Q: What does rev-vdW-DF2 give for Ba2IrO4 (I4/mmm) (+1% biaxial strain in the (001) plane)?
A: The electronic DOS in a window of about ±0.2 eV centered on the Fermi energy is 0.575 states/eV per atom, the strain energy Es is 2.805 meV/atom and the average in-plane stress (tensile positive) is 2.607 GPa.

Experiment gives PdS2 (Pbca) a band gap of 0.7 eV.
Q: What does revTPSS give for palladium disulfide (No. 58)?
A: The calculated VBM–CBM gap is 0.00 eV.

Task: estimate the PET-OMat-S (machine-learned potential) result for Hf₃Ga₂ (No. 127).
Answer: enthalpy of formation -0.44 eV atom⁻¹

Experimentally, unstrained Fe3Sn (P63/mmc) has an ordered moment of 2.2 μB (for Fe, saturation magnetisation).
Task: estimate the AM05 result for Fe₃Sn (No. 194) (under uniaxial strain of +1% in the [11̄00] direction, other dimensions fixed).
Answer: electronic DOS in a window of about ±0.2 eV centered on the Fermi energy 0.679 states/eV per atom, spin polarization P close to the Fermi level -8.06 % and largest local spin magnetic moment μ_spin 2.233 Bohr magnetons

Q: What does PBEsol give for TiZnPb₂ (No. 123)?
A: The atomic volume is 21.3 Å³ per atom.

Task: estimate the r2SCAN result for Na₂AuCoO₄ (No. 6) (under biaxial strain of +2% in the (100) plane).
Answer: largest local spin magnetic moment μ_spin 1.682 Bohr magnetons

Task: estimate the LAK result for Ni₈N (No. 225) (+1.5% uniaxial deformation along [001]).
Answer: total magnetic moment per atom 0.56 Bohr magnetons per atom

Q: What does mBEEF give for Rh₃Co₄Pt (No. 25) (remark: doubtful: it includes the strain energy of another functional's geometry)?
A: The enthalpy of formation is -0.04 eV atom⁻¹.

Q: What does r²SCAN+D3(BJ) give for InAlPAs (Pmm2) (+1.5% uniaxial strain along [001])?
A: The calculated direct gap Eg,dir is 1.538 eV.

Task: estimate the PBEsol result for Rb₃NbO₄ (No. 121) (under biaxial strain of +1.5% in the (100) plane).
Answer: hole conductivity effective mass (directional harmonic mean) 3.431 mₑ, strain energy Es 1.113 meV/atom and average in-plane stress (tensile positive) 0.532 GPa

Q: What does HSE06 give for Hf₂Pd₃Ag (No. 99)?
A: The calculated VBM–CBM gap is 0.00 eV.

Task: estimate the PET-OMat-S (machine-learned potential) result for In₃Al₃P₄As₂ (No. 156) (under biaxial strain of +3% in the (0001) plane).
Answer: atomic volume 25.6 Å³ per atom

Task: estimate the AK13 result for GeF4 (I-43m) (at 3 GPa).
Answer: median of the energy distribution of optical transitions 15.50 eV

Task: estimate the PET-MAD-S 1.6+D3(BJ) (machine-learned potential) result for ordered CaHf₀.₅Ti₀.₅O₃ (No. 87).
Answer: atomic volume 11.9 Å³ per atom

Q: What does PBEsol give for Co₂Pt₇ (No. 69)?
A: The atomic volume is 14.2 Å³ per atom.

Q: What does PET-OMat-S (machine-learned potential) give for Ta3Hf3GeSi2 (P-62m)?
A: The enthalpy of formation is -0.41 eV atom⁻¹.